DFT results

| compound | space group | theory | remark | result | measured |
|---|---|---|---|---|---|
| TaMn<sub>2</sub> Laves phase | - | PBE+D3 | - | lattice constant a 4.767 Å; length of lattice vector c 7.853 Å | a = 4.86, c = 7.94 Å (MgZn2 type (C14)) |
| half-Heusler MnPtSn | - | RPBE | - | lattice constant a 6.279 Å | a = 6.263 Å (diffraction) |
| rock-salt BaTe | Fm-3m | PBE0 | - | lattice constant a 7.046 Å | a = 7 Å (cF8) |
| Ni | Fm-3m | MS2 | - | lattice constant a 3.471 Å | a = 3.52 Å |
| AgTe | Pnma | r2SCAN | - | lattice constant a 20.074 Å; b-axis length 8.988 Å; length of lattice vector c 4.759 Å | a = 20.1, b = 8.882, c = 4.614 Å (diffraction, on the paper's own axes) |
| zinc-blende CdS | F-43m | LAK | - | lattice constant a 5.961 Å | a = 5.832 Å (cubic, 300 K) |
| Er<sub>2</sub>CdS<sub>4</sub> spinel | - | r²SCANh | - | lattice constant a 11.144 Å | a = 11.135 Å (spinel) |
| Ni<sub>2</sub>Si | Pnma | rVV10 | - | lattice constant a 5.039 Å; b-axis length 3.750 Å; length of lattice vector c 7.106 Å | a = 5.009 Å (powder, X-ray diffraction, on the paper's own axes) |
| half-Heusler MnNiSb | F-43m | rVV10 | - | lattice constant a 5.949 Å | a = 5.929 Å (C1_b) |
| rhodochrosite (MnCO3) | R-3c | r²SCAN+D4 | - | lattice constant a 4.763 Å; length of lattice vector c 15.492 Å | a = 4.768, c = 15.635 Å (rhodochrosite, single crystal, X-ray diffraction) |
| chalcopyrite CuGaSe<sub>2</sub> | I-42d | HSE06+D3 | - | lattice constant a 5.561 Å; length of lattice vector c 10.958 Å | a = 5.614, c = 11.022 Å (chalcopyrite, X-ray diffraction) |
| fct FePt | - | revPBE+D3 | - | lattice constant a 2.717 Å; length of lattice vector c 3.624 Å | a = 2.724, c = 3.72 Å (X-ray diffraction) |
| Ti<sub>5</sub>Ge<sub>3</sub> | P6<sub>3</sub>/mcm | revPBE | - | lattice constant a 7.625 Å; length of lattice vector c 5.250 Å | a = 7.56, c = 5.23 Å (D8_8) |
| KBaB<sub>5</sub>O<sub>9</sub> | P2<sub>1</sub>/c | HSE06+D3 | - | lattice constant a 6.654 Å; b-axis length 14.404 Å; length of lattice vector c 8.361 Å; angle β between lattice vectors a and c 104.84 degrees | - |
| NdTe<sub>2</sub> | P4/nmm | r²SCAN+D4 | - | lattice constant a 4.504 Å; length of lattice vector c 9.102 Å | a = 4.377, c = 9.06 Å (Cu2Sb type) |
| CsB3O5 | P212121 | HSE06 | - | lattice constant a 6.003 Å; b-axis length 8.471 Å; length of lattice vector c 9.941 Å | a = 6.18, b = 8.48, c = 9.17 Å (diffraction, on the paper's own axes) |
| phenacite-type Ge<sub>3</sub>N<sub>4</sub> | - | RPBE | - | lattice constant a 8.184 Å; length of lattice vector c 3.135 Å | a = 8.038, c = 3.074 Å (β) |
| SnP<sub>2</sub>S<sub>6</sub> | R3 | BLYP | it relaxed far from the starting structure | lattice constant a 6.321 Å; length of lattice vector c 35.667 Å | a = 5.999, c = 19.424 Å (layered rhombohedral R3, hexagonal setting) |
| garnet-type Co<sub>3</sub>Al<sub>2</sub>Si<sub>3</sub>O<sub>12</sub> | - | rev-vdW-DF2 | - | lattice constant a 11.487 Å | a = 11.459 Å (diffraction) |
| EuIn<sub>2</sub>As<sub>2</sub> | P6<sub>3</sub>/mmc | PBE | - | lattice constant a 4.282 Å; length of lattice vector c 17.959 Å | a = 4.207, c = 17.849 Å (hexagonal, single crystal, 150 K, single-crystal X-ray diffraction) |
| Ag<sub>2</sub>PdO<sub>2</sub> | Immm | BEEF-vdW | - | lattice constant a 3.078 Å; b-axis length 4.639 Å; length of lattice vector c 10.275 Å | a = 3.008 Å (X-ray powder diffraction, on the paper's own axes) |
| LiMgVO<sub>4</sub> | Cmcm | r2SCAN | - | lattice constant a 5.624 Å; b-axis length 8.571 Å; length of lattice vector c 6.216 Å | a = 5.628, b = 8.612, c = 6.238 Å (293 K, diffraction, on the paper's own axes) |
| NaNO<sub>2</sub> | Imm2 | r2SCAN | - | lattice constant a 3.488 Å; b-axis length 5.389 Å; length of lattice vector c 5.514 Å | a = 3.502, b = 5.379, c = 5.521 Å (30 K, diffraction, on the paper's own axes) |
| Cr5Ge3 | I4/mcm | r2SCAN | - | lattice constant a 9.737 Å; length of lattice vector c 4.964 Å | a = 9.41, c = 4.783 Å (D8_m (W5Si3 type)) |
| ceria (CeO<sub>2</sub>) | - | vdW-DF3-opt2 | - | lattice constant a 5.436 Å | a = 5.42 Å (cerianite (fluorite type), approximate value) |
| CdSc2S4 | Fd-3m | rVV10 | - | lattice constant a 10.837 Å | a = 10.733 Å (spinel) |
| 1T-TiTe<sub>2</sub> | P-3m1 | optB86b-vdW | - | lattice constant a 3.748 Å; length of lattice vector c 6.529 Å | a = 3.777, c = 6.498 Å (diffraction structure refinement) |
| rock-salt GeTe | - | PBE+D3 | - | lattice constant a 5.924 Å | a = 6.01 Å (β, rock-salt, high-temperature phase, stable above 630-700 K) |
| CsSCN | Pnma | rev-vdW-DF2 | - | lattice constant a 7.956 Å; b-axis length 6.219 Å; length of lattice vector c 8.331 Å | a = 7.978, b = 6.332, c = 8.332 Å (diffraction, on the paper's own axes) |
| perovskite NdScO<sub>3</sub> | - | LAK | - | lattice constant a 5.838 Å; b-axis length 8.092 Å; length of lattice vector c 5.622 Å | a = 5.776, b = 8.003, c = 5.576 Å (orthorhombic perovskite, Pnma setting, powder X-ray diffraction, on the paper's own axes) |
| Zn<sub>2</sub>In<sub>2</sub>S<sub>5</sub> | R3m | rev-vdW-DF2 | - | lattice constant a 3.887 Å; length of lattice vector c 45.843 Å | a = 3.85, c = 46.27 Å (diffraction) |
| Pd2TiIn | Fm-3m | r²SCAN+D3 | - | lattice constant a 6.364 Å | a = 6.365 Å |